Calculated properties

Within DFT-r2SCAN, anti-CdI2-type Ag2F is found to have a lattice constant a of 2.995 angstrom and a unit-cell edge length c of 5.722 angstrom. When it is measured, a = 2.989 Å (anti-CdI2 type).
Neutral V_N (site 5 of 6) in AlIn5N6 (space group P3m1) (36-atom simulation cell, with respect to the elemental phases) was studied in DFT-PBE (remark: doubtful), where its formation enthalpy equals 1.31 eV.
a (0 1 0)-oriented MoW surface (space group Cmmm) (9.0 Å slab) was studied in DFT-PBEsol (remark: doubtful: it includes the strain energy of another functional's geometry), where its surface energy equals 3.35 J/m².
The (001) surface of Ti2NbN3 (space group I4/mmm) (12.8 Å film) was studied in DFT (LDA) (remark: doubtful: it includes the strain energy of another functional's geometry), where its surface energy equals 1.98 J/m².
a (11-20)-oriented CrTiC2 surface (space group R-3m) (4.4 Å slab) was studied in DFT-PBEsol (remark: doubtful), where its density of states N(E) averaged over approximately EF ± 0.2 eV equals 0.596 states/eV per atom.
Within RPBE, a (11-20)-oriented CdHgSe2 surface (space group P3m1) (8.8 Å slab) (remark: doubtful: it includes the strain energy of another functional's geometry) is found to have a surface energy of 0.09 J/m².
a (1 0 0)-oriented NiFeB2 surface (space group Pmn21) (4.6 Å slab) was studied in DFT-PBE (remark: doubtful), where its surface energy equals 2.95 J/m².
Within DFT-HSE06, the (0 1 0) surface of brookite (TiO2) (9.2 Å slab) is found to have an electron affinity of 4.80 eV. In experiments on TiO2 (rutile, P42/mnm), the electron affinity is 4 eV.
Within DFT-PBE, the (001) surface of stishovite (SiO2) (space group P42/mnm) (5.4 Å film) is found to have a surface energy of 0.75 J/m². As measured, SiO2 (phase not stated) has a mean surface energy of 0.2577 J/m² (powder, filler surface in air, sum of dispersion and polar components, gravimetric wetting measurement).
Within SCAN, a (1 0 0)-oriented Li2NaRbO2 surface (space group Pmn21) (6.9 Å slab) is found to have an electron affinity of 1.24 eV.
Within HSE06@PBE, Br_S (site 4 of 5) in a sheet of MoW2S5Se (1 in every 15 substituted) is found to have a calculated widest gap in the density of states around EF of 1.178 eV, a calculated gap between the highest occupied and lowest unoccupied levels of 0.652 eV, a total magnetization of the cell of 1 Bohr magnetons and a largest atomic spin magnetic moment of 0.359 Bohr magnetons.
Within DFT-PBE, NiAs-type MnTe (remark: not the ground state; doubtful) is found to have an E_form of -0.09 eV atom⁻¹. As measured, it has a formation enthalpy of -26.6 kcal/mol (298 K, calorimetry).
Within PET-MAD-S 1.6 (machine-learned potential), a (1 0 0)-oriented Mo3WC4 surface (space group Imm2) (5.8 Å slab) is found to have a surface energy of 3.55 J/m².
Within DFT-PBEsol, Si2N2O (space group Cmc21) is found to have an average volume per atom of 12.0 Å³ per atom. Experiment gives Si2N2O (Cmc21) a volume of 11.81 Å³/atom (diffraction).
Within DFT-PBEsol, neutral V_B in w-BN (space group P63mc) (36-atom host supercell) is found to have a mean radial shift ⟨Δr⟩ of the defect's first neighbours (negative if inward) of 0.146 angstrom and a largest displacement magnitude among host-lattice atoms of 0.149 angstrom.
Within PBE+D3, Ga2InAu2 (space group P63/mmc) is found to have a density of states N(E) averaged over approximately EF ± 0.4 eV of 0.331 states/eV per atom.
Within DFT-r2SCAN, neutral V_As (site 3 of 4) in GaAlIn4As6 (space group Cm) (36-atom host supercell) is found to have a mean radial shift ⟨Δr⟩ of the defect's first neighbours (negative if inward) of -0.214 angstrom and a largest displacement magnitude among host-lattice atoms of 0.671 angstrom.
Within SevenNet-0 (machine-learned potential), Bi8NaKO12I2 (space group Immm) is found to have a maximum phonon frequency at Γ (simulation cell) of 627.2 cm-1.
The (110) surface of Ru2ZnGe (space group P4/mmm) (6.3 Å film) was studied in DFT-PBEsol, where its surface energy equals 1.85 J/m².
Within DFT-PBEsol, CsCl-type AuMg is found to have a lattice constant a of 3.261 angstrom, a density of 10.60 g/cm3, a mean nearest-neighbor separation of 2.824 angstrom and a minimum interatomic distance of 2.824 angstrom. In the lab, it shows a = 3.259 Å (CsCl type).
a (0 1 0)-oriented orthorhombic BaCl2 surface (space group Pnma) (4.7 Å slab) was studied in DFT-PBEsol, where its calculated Eg^dir equals 5.672 eV.
Within r²SCAN+rVV10, AgCoGe2 (space group Pmc21) (remark: doubtful: it includes the strain energy of another functional's geometry) is found to have an E_form of 0.09 eV atom⁻¹.
The (001) surface of wolframite InTaO4 (space group P2/c) (10.4 Å film) was studied in DFT (LDA) (remark: doubtful: it includes the strain energy of another functional's geometry), where its surface energy equals 1.64 J/m².
A neutral Ga vacancy (site 4 of 5) in InGa5P6 (space group P1) (24-atom cell) was studied in DFT-PBE, where its mean radial shift ⟨Δr⟩ of the defect's first neighbours (negative if inward) equals -0.160 angstrom and its largest displacement magnitude among host-lattice atoms equals 0.383 angstrom.